compound	space group	system	expt.	method	remark	result
InSbSeTe2	R3m	external pressure of 8 GPa	-	TASK	-	reflectance at 589 nm 56.92 %; refractive index at 589 nm 4.359; extinction coefficient at 589 nm 3.429; refractive index at 193 nm 1.208; extinction coefficient at 193 nm 1.778
TaFeIrNi	Pmmm	-	-	OFR2	doubtful: it includes the strain energy of another functional's geometry	energy of formation -0.4 eV per atom
NaBa2Fe2N3	C2/c	-	-	DFT (r2SCAN)	-	lattice constant a 6.786 Å; lattice constant b 11.85 Å; lattice constant c 7.222 Å; density 5.165 g/cm³; mean distance to the nearest neighbour 2.145 Å; β of the conventional cell 90.05 °
TiCuB	P-3m1	-	-	DFT (r2SCAN)	-	lattice constant a 2.986 Å; lattice constant c 8.992 Å; density 5.847 g/cm³; mean distance to the nearest neighbour 2.173 Å; shortest distance from B to its first shell of neighbours 1.724 Å; longest distance from B to its first shell of neighbours 1.724 Å
MoNO5	C2/c	at 4 GPa	-	DFT-PBEsol	-	density of states within about 0.4 eV of the Fermi level 0.359 states/eV per atom; spin polarisation near the Fermi level 15.80 %; largest spin moment on one atom 0.536 μB
RhPt2Cu4Ni	I4/mmm	(001) plane strained biaxially by -1.5%	-	HISS+SOC	-	computed band gap 0.0 eV
AuCu2Ag	I-4m2	-	-	PET-MAD-S 1.6 (machine-learned potential)	-	lowest optical phonon at the zone centre (negative if imaginary) 108.3 cm⁻¹
PtZn2Si	P63/mmc	-	-	PET-OMat-S (machine-learned potential)	-	shear modulus (Hill average) 36.32 GPa; Young's modulus (Hill average) 99.53 GPa; elastic constant C11 212.3 GPa; elastic constant C12 154.7 GPa; elastic constant C13 55.65 GPa; elastic constant C33 211.7 GPa
Cr2Fe	Fmmm	-	-	PET-OMat-S (machine-learned potential)	-	shear modulus (Hill average) 99.16 GPa; Young's modulus (Hill average) 248.0 GPa; Poisson's ratio (Hill average) 0.251; longitudinal speed of sound in a polycrystal 6.208 km/s; transverse speed of sound in a polycrystal 3.582 km/s; elastic Debye temperature 525.3 K
ordered Sr0.5Ca0.5S2	P4/nbm	-	-	DFT-PBEsol	-	hole mass (harmonic mean over directions) 0.464 m_e; shear modulus (Hill average) 34.62 GPa; Young's modulus (Hill average) 86.65 GPa; elastic constant C11 95.99 GPa; elastic constant C12 60.87 GPa
MgYAu2	P4/mmm	-	-	PBEsol+SOC	-	density of states within about 0.2 eV of the Fermi level 0.495 states/eV per atom; mean Fermi velocity 6.370 10⁵ m/s
ZrAuCuIn	F-43m	-	-	PET-OMat-S (machine-learned potential)	-	bulk modulus 117 GPa
Rb2BaZn2S4	C2/m	-	-	TASK	-	mean electron mass 0.60 electron masses
Ga2Te3	I41md	-	Ga2Te3 (α, F-43m): formation enthalpy -239 kJ/mol	DFT (LDA)	doubtful: it includes the strain energy of another functional's geometry	energy of formation -0.2 eV per atom
CrAu5	Pm	-	-	DFT-PBEsol	-	lattice constant a 2.864 Å; lattice constant b 4.732 Å; lattice constant c 7.491 Å; density 17.26 g/cm³; mean distance to the nearest neighbour 2.795 Å; β of the conventional cell 100.7 °
Li9BiSb2	Immm	(001) plane strained biaxially by +0.75%	-	DD-r²SCANH	doubtful: the step to a band edge, which was taken from another method's bands, may not hold here	computed band gap 1.4 eV
Ta2Nb2CrN5	P-6m2	-	-	DFT-PBEsol	-	density of states within about 0.2 eV of the Fermi level 0.297 states/eV per atom; spin polarisation near the Fermi level 30.67 %; largest spin moment on one atom 0.351 μB
Fe7Ru	Fm-3m	-	-	HSE12s	-	computed band gap 0.0 eV
ordered FeSn0.5Si0.5	P4/mmm	-	-	MACE-MPA-0 (machine-learned potential)	-	shear modulus (Hill average) 57.63 GPa; Young's modulus (Hill average) 148.5 GPa; elastic constant C11 221.4 GPa; elastic constant C12 97.72 GPa; elastic constant C13 84.33 GPa; elastic constant C33 126.9 GPa
C5H6O2	P21/c	at 3 GPa	-	r²SCAN+D3(BJ)	-	longest distance from C to its first shell of neighbours 1.454 Å; change in volume -13.43 %
BePbHgSe3	Cm	at the lattice parameters of BeCdHgSe3	-	B3LYP	-	computed smallest direct gap 2.678 eV
CrRhNi2	F222	-	-	DFT-PBEsol	doubtful: it relaxed to a cell whose proportions differ from the given one's by over 8%	net moment 0.0 μB per atom
TaTiAl10	R-3	-	-	DFT (r2SCAN)	-	lattice constant a 4.988 Å; lattice constant c 26.60 Å; density 4.335 g/cm³; mean distance to the nearest neighbour 2.739 Å; shortest distance from Ta to its first shell of neighbours 2.761 Å; longest distance from Ta to its first shell of neighbours 2.881 Å
AcRuCoO6	P312	(10-10) plane strained biaxially by -3%, remaining dimensions unchanged	-	DFT-PBEsol	-	computed band gap 0.0 eV
Tl2AgSb	Amm2	external pressure of 2 GPa	-	DFT (r2SCAN)	-	density of states within about 0.2 eV of the Fermi level 0.308 states/eV per atom; mean Fermi velocity 8.424 10⁵ m/s
FrAgCu2S2	C2/m	-	-	DFT-PBEsol	-	shear modulus (Hill average) 8.72 GPa; Young's modulus (Hill average) 22.37 GPa; Poisson's ratio (Hill average) 0.283; longitudinal speed of sound in a polycrystal 2.378 km/s; transverse speed of sound in a polycrystal 1.309 km/s
RhIn3	P42/mnm	-	-	DFT-PBEsol	-	volume 22 Å³ per atom
BaPd5	P6/mmm	-	density 9.66 g/cm³ (CaCu5 type, X-ray density, X-ray powder diffraction), a = 5.49, c = 4.34 Å (quoted from Pearson's handbooks)	DFT (r2SCAN)	-	density 9.561 g/cm³; mean distance to the nearest neighbour 2.788 Å; lattice constant a 5.552 Å; lattice constant c 4.356 Å; mean distance from the Pd site to its first shell of neighbours 2.728 Å
Hf2Ta2C3	C2/m	-	-	DFT-PBEsol	-	density of states within about 0.2 eV of the Fermi level 0.281 states/eV per atom
Au2CuBi	Fm-3m	-	-	DFT-PBEsol	-	volume 19 Å³ per atom
BeAg2SnTe3S	P1	-	-	rMGGAC	-	median energy of the optical transitions 4.715 eV
CrPt12Zn3	P4/mmm	(001) plane strained biaxially by -1.5%	-	DFT (r2SCAN)	-	lattice constant a 3.837 Å; lattice constant c 15.85 Å; density 18.43 g/cm³; mean distance to the nearest neighbour 2.713 Å; shortest distance from Zn to its first shell of neighbours 2.713 Å; longest distance from Zn to its first shell of neighbours 2.790 Å